DFT results

Compound & Symmetry & System & Functional & Remark & Result & expt. \\
\hline
Hf2Zr3TiN6 & P-62m & - & LDA & - & calculated band gap E_g 0.00 eV & - \\
Na2TiTeO6 & Fm-3m & - & MACE-MPA-0 (machine-learned potential) & without LO-TO splitting & highest Γ-point phonon frequency 812 1/cm & - \\
ZrZnSb2 & Amm2 & - & LDA & - & mean density of states in a window of roughly ±0.2 eV centred on E_F 0.600 states/eV per atom & - \\
BiInSb2S6 & Imm2 & - & PET-OMAD-S (machine-learned potential) & - & lowest q = 0 optical phonon frequency ν_opt (minus sign if imaginary) -83.11 1/cm & - \\
BaIn2Ga2 & I4/mmm & - & r²SCAN+SOC & - & atomic volume 25.9 Å3/atom & - \\
MoCo8 & I4/mmm & - & PBEsol & - & lowest q = 0 optical phonon frequency ν_opt (minus sign if imaginary) 160.3 1/cm & - \\
CaTlO6I & P312 & - & PBEsol & - & static dielectric constant 12.3 & - \\
BaAs2O4 & R-3m & - & r²SCAN+D3(BJ) & without LO-TO splitting & highest Γ-point phonon frequency 843 1/cm & - \\
ilmenite-type manganese metagermanate & - & - & vdW-DF2 & - & enthalpy of formation -1.70 eV/atom & - \\
Mn4CP & I422 & same cell size and shape as Mn4BC & r2SCAN & without LO-TO splitting & highest Γ-point phonon frequency 622 1/cm & - \\
InGeTe2 & R-3m & +0.5% axial strain in the [1-100] direction & LDA & - & atomic volume 27.1 Å3/atom & - \\
Hf3Te2 & I4/mmm & - & r²SCAN+D3(BJ) & - & atomic volume 24.7 Å3/atom & - \\
zircon-type yttrium vanadate & - & (001) biaxial strain, ε = -4.5% & PBEsol & without LO-TO splitting & highest Γ-point phonon frequency 964 1/cm & unstrained YVO4 (I41/amd): highest zone-centre phonon = 891.1 cm⁻¹ (Raman) \\
InGa2AlAs4 & C2/m & - & r2SCAN & without LO-TO splitting & highest Γ-point phonon frequency 247 1/cm & - \\
NbMo3 & Immm & - & r2SCAN & without LO-TO splitting & highest Γ-point phonon frequency 268 1/cm & - \\
TiNb2MoN4 & P3m1 & - & MS-B86bl & - & mean density of states in a window of roughly ±0.2 eV centred on E_F 0.412 states/eV per atom & - \\